{"compound": "Cd2ZnSSe2", "space_group": "Cmc21", "system": "(110) surface, 18.6 Å film", "method": "DFT (LDA)", "ionization energy [eV]": 5.6}
{"compound": "CdHgOSe", "space_group": "#29", "system": "(100) slab, 13.4 Å slab", "method": "r2SCAN+rVV10", "ionization energy [eV]": 5.6}
{"compound": "BiSbSTe2", "space_group": "#8", "system": "freestanding sheet, 2-layer slab", "method": "optB88-vdW", "remark": "doubtful", "ionization energy [eV]": 4.7}
{"compound": "CaTiO3", "space_group": "R-3", "system": "(10-11) surface, 17.4 Å film", "method": "DFT (LDA)", "ionization energy [eV]": 5.2}
{"compound": "LiSrP (lithium strontium phosphide)", "space_group": "#194", "system": "(11-20) slab, 4.3 Å slab", "method": "DFT-PBEsol", "ionization energy [eV]": 2.6}
{"compound": "ZrF4 (zirconium fluoride)", "space_group": "#68", "system": "freestanding sheet, 2-layer slab", "method": "DFT (LDA)", "ionization energy [eV]": 10.2}
{"compound": "ScOCl", "system": "Te_Cl in a sheet, 1 out of 8", "method": "DFT-PBEsol", "remark": "doubtful", "ionization energy [eV]": 6.3}
{"compound": "CsAuC2 (cesium gold carbide)", "space_group": "#123", "system": "(110) slab, 16.7 Å slab", "method": "DFT (LDA)", "ionization energy [eV]": 4.8}
{"compound": "Na2ZrCl6 (sodium zirconium chloride)", "space_group": "#148", "system": "freestanding sheet, 1-layer", "method": "DFT (LDA)", "ionization energy [eV]": 8.3}
{"compound": "Hf3PtS8 (hafnium platinum sulfide)", "system": "neutral V_Hf (site 1 of 2) in a sheet, calculated in a cell of 36 atoms", "method": "DFT-HSE06", "ionization energy [eV]": 6.5}
{"compound": "Ag2HgBr4 (silver mercury bromide)", "space_group": "#121", "system": "(101) slab, 10.7 Å slab", "method": "DFT-r2SCAN", "ionization energy [eV]": 6.8}
{"compound": "MgTl2SiTe4", "space_group": "#121", "system": "(100) slab, 4.2 Å slab", "method": "r2SCAN+SOC", "ionization energy [eV]": 5.4}
{"compound": "PbS2 (lead sulfide)", "space_group": "#205", "system": "(001) slab, 10.3 Å slab", "method": "DFT-HSE06", "ionization energy [eV]": 4.5}
{"compound": "GaAlBAs3", "space_group": "#44", "system": "(100) slab, 3.8 Å slab", "method": "DFT-r2SCAN", "ionization energy [eV]": 5.2}
{"compound": "GaAlSb2 (gallium aluminum antimonide)", "space_group": "#122", "system": "(110) slab, 17.4 Å slab", "method": "r2SCAN+D4", "ionization energy [eV]": 4.9}
{"compound": "Fr2Se3 (francium selenide)", "space_group": "#36", "system": "(110) slab, 19.5 Å slab", "method": "HISS", "ionization energy [eV]": 4.5}
{"compound": "RuInO4 (ruthenium indium oxide)", "space_group": "#13", "system": "(010) slab, 11.4 Å slab", "method": "DFT-HSE06", "remark": "not the ground state", "ionization energy [eV]": 6.7}
{"compound": "PbCdSnTe3 (lead cadmium tin telluride)", "space_group": "#44", "system": "(010) slab, 9.4 Å slab", "method": "BEEF-vdW", "ionization energy [eV]": 4.6}
{"compound": "HfTe", "system": "(11-20) film, about 7 Å thick", "method": "rMS-RPBEl", "ionization energy [eV]": 3.5}
{"compound": "Rh2O3(II)-type Fe2O3", "system": "(100) slab, 3.4 Å slab", "method": "DFT-HSE06", "ionization energy [eV]": 5.9, "measured": "Fe2O3 (hematite (alpha, corundum type), R-3c): ionisation energy 6.6 eV (film, photoelectron spectroscopy)"}
{"compound": "PbAl2ZrO6 (lead aluminum zirconium oxide)", "space_group": "#164", "system": "(10-10) slab, 11.9 Å slab", "method": "r2SCAN+rVV10", "ionization energy [eV]": 5.1}
{"compound": "Mg3SSe2", "space_group": "#9", "system": "(010) slab, 18.6 Å slab", "method": "DFT-PBEsol", "ionization energy [eV]": 6.2}
{"compound": "Pb3Sn2SeTe4", "space_group": "#139", "system": "(110) slab, 6.3 Å slab", "method": "HISS", "ionization energy [eV]": 4.5}
{"compound": "Ba2Zn2PAsO", "space_group": "#8", "system": "(010) slab, 4.0 Å slab", "method": "GAM", "ionization energy [eV]": 3.2}